First-principles data

r2SCAN gives Ti5Ir4Al (space group P4/mmm) a reflectance at 589 nm of 44.84 %, a refractive index at 589 nm of 3.627, an extinction coefficient at 589 nm of 2.211, a refractive index at 193 nm of 1.346 and an extinction coefficient at 193 nm of 2.388.

SCAN+rVV10 predicts that MoNb₃W₄ (space group P4/mmm) (-3% [110] uniaxial strain) has a reflectance at 589 nm of 58.53 %, an extinction coefficient at 589 nm of 3.653, a refractive index at 193 nm of 1.263 and an extinction coefficient at 193 nm of 3.501.

r2SCAN predicts that Ta5AgIn4 (space group P4/mmm) has a reflectance at 589 nm of 52.33 %, a refractive index at 589 nm of 2.576, an extinction coefficient at 589 nm of 2.971, a refractive index at 193 nm of 1.977 and an extinction coefficient at 193 nm of 2.685.

HSE06 gives O₈Pb₅Sn₃ (space group I4mm) a reflectance at 589 nm of 20.38 %, a refractive index at 589 nm of 2.646, an extinction coefficient at 589 nm of 0.008, a refractive index at 193 nm of 1.503 and an extinction coefficient at 193 nm of 1.457.

r2SCAN gives Re₅V₃ (space group P4/mmm) (remark: doubtful: two programs disagree under PBEsol) a reflectance at 589 nm of 51.26 %, an extinction coefficient at 589 nm of 2.696 and an extinction coefficient at 193 nm of 3.109.

PBEsol gives AgIn₅Ni₃ (space group I4̄m2) (constrained to the Au₃AgIn₅ lattice) a reflectance at 589 nm of 67.43 %, a refractive index at 589 nm of 2.493, an extinction coefficient at 589 nm of 4.291, a refractive index at 193 nm of 0.661 and an extinction coefficient at 193 nm of 1.575.

r2SCAN0 predicts that O₄Rb₃Re (space group Imm2) (-1.2% [001] uniaxial strain) has a reflectance at 589 nm of 7.981 %, a refractive index at 589 nm of 1.788, an extinction coefficient at 589 nm of 0.000, a refractive index at 193 nm of 2.143 and an extinction coefficient at 193 nm of 0.315.

r2SCAN gives cadmium tin diarsenide (CdSnAs₂) (space group Ama2) a reflectance at 589 nm of 33.31 %, a refractive index at 589 nm of 3.325, an extinction coefficient at 589 nm of 1.112, a refractive index at 193 nm of 1.216 and an extinction coefficient at 193 nm of 2.307. Measurements on CdSnAs2 (I-42d) find a refractive index of 3.7 (experimental value quoted from a compilation).

rev-vdW-DF2 predicts that NaHS (space group P4/nmm) has a reflectance at 589 nm of 10.04 %, a refractive index at 589 nm of 1.928, an extinction coefficient at 589 nm of 0.000, a refractive index at 193 nm of 2.513 and an extinction coefficient at 193 nm of 0.938.

r2SCAN predicts that CoCuRu₆ (space group Pm3̄) has a reflectance at 589 nm of 67.53 %, a refractive index at 589 nm of 3.003, a refractive index at 193 nm of 0.815 and an extinction coefficient at 193 nm of 2.388.

rev-vdW-DF2 predicts that 2H-tungsten(IV) telluride (space group P6₃/mmc) (+1.5% [112̄0] uniaxial strain) has a reflectance at 589 nm of 47.19 %, a refractive index at 589 nm of 4.711, an extinction coefficient at 589 nm of 1.752, a refractive index at 193 nm of 1.638 and an extinction coefficient at 193 nm of 2.068.

PBEsol gives tetragonal RuTa (+1.5% [001] uniaxial strain, lateral dimensions fixed) a reflectance at 589 nm of 54.12 %, a refractive index at 589 nm of 4.384, an extinction coefficient at 589 nm of 3.039, a refractive index at 193 nm of 1.252 and an extinction coefficient at 193 nm of 3.168.

PBEsol predicts that Cd2SnZnO4 (space group P2/m) (at 16 GPa) has a reflectance at 589 nm of 23.81 %, a refractive index at 589 nm of 2.310, an extinction coefficient at 589 nm of 1.083, a refractive index at 193 nm of 1.859 and an extinction coefficient at 193 nm of 1.173.

PBEsol gives GaHf₂Ni₄Zn (space group P3̄m1) (-0.8% [11̄00] uniaxial strain) a reflectance at 589 nm of 47.79 %, a refractive index at 589 nm of 2.704, an extinction coefficient at 589 nm of 2.645, a refractive index at 193 nm of 1.369 and an extinction coefficient at 193 nm of 2.264.

TM gives AgCl₆FrKLa (space group F4̄3m) a reflectance at 589 nm of 9.259 %, a refractive index at 589 nm of 1.875, an extinction coefficient at 589 nm of 0.000, a refractive index at 193 nm of 1.923 and an extinction coefficient at 193 nm of 1.143.

PBEsol predicts that alpha-PtTi (+4.5% [010] uniaxial strain) has a reflectance at 589 nm of 50.39 %, a refractive index at 589 nm of 3.374, an extinction coefficient at 589 nm of 2.841, a refractive index at 193 nm of 1.412 and an extinction coefficient at 193 nm of 2.521.

HSE06+BSE predicts that AtO₄Y₃ (space group P4/mmm) has a reflectance at 589 nm of 16.09 % and a refractive index at 589 nm of 2.339.

r2SCAN gives PtSbS (space group P213) a reflectance at 589 nm of 37.77 %, a refractive index at 589 nm of 3.340, a refractive index at 193 nm of 1.880 and an extinction coefficient at 193 nm of 2.068.

r2SCAN+D3(BJ) predicts that Ga6P2AsSb3 (space group P3m1) has a reflectance at 589 nm of 37.09 %, a refractive index at 589 nm of 4.079, an extinction coefficient at 589 nm of 0.370, a refractive index at 193 nm of 1.132 and an extinction coefficient at 193 nm of 2.648.

r2SCAN predicts that PdNi2Si2 (space group I4/mmm) (at 4 GPa) has a reflectance at 589 nm of 58.38 %, a refractive index at 589 nm of 3.000, an extinction coefficient at 589 nm of 3.582, a refractive index at 193 nm of 1.721 and an extinction coefficient at 193 nm of 2.002.

PBEsol predicts that rock-salt ZnS (space group Fm-3m) (-0.8% biaxial strain in the (001) plane) has a reflectance at 589 nm of 30.53 %, a refractive index at 589 nm of 3.470, an extinction coefficient at 589 nm of 0.008, a refractive index at 193 nm of 1.466 and an extinction coefficient at 193 nm of 2.435. In experiments on unstrained ZnS (phase not stated), the refractive index is 2.356 (298 K).

MS-B86bl gives MgCuSTe (space group P4/mmm) (at 4.5 GPa) (remark: doubtful) a reflectance at 589 nm of 15.59 %.

WC gives Co₃Ta (space group P6₃/mmc) a reflectance at 589 nm of 61.38 %, a refractive index at 589 nm of 4.852, an extinction coefficient at 589 nm of 4.002, a refractive index at 193 nm of 1.129 and an extinction coefficient at 193 nm of 2.688.

TASK gives PbSn₂Te₄Zn (space group Pmm2) a reflectance at 589 nm of 48.91 %, a refractive index at 589 nm of 3.804, an extinction coefficient at 589 nm of 2.589, a refractive index at 193 nm of 1.181 and an extinction coefficient at 193 nm of 1.553.